First-principles data

Formula, Space group, Method, Volume [Å³ per atom], expt.
Al1 Bi1 O6 Sr2, R-3, HSE, 12, -
Fe1 P1 Pd1, P-62m, r²SCAN, 13, -
Pa4HfV4Si3O28, R3, r²SCAN, 19, -
Rh, Fm-3m, r²SCAN, 14, volume 13.75 Å³/atom (diffraction)
Cl2 Cs2 Pd1 Rb2 Te2, Cmmm, r2SCAN+rVV10, 34, -
B1 Fe1 Mn1, Fmmm, revTPSS, 9, -
Mg1 O5 Si2, C2/c, r²SCAN, 11, -
Ba2 O6 Pb1 Ti1, Cm, r²SCAN, 14, -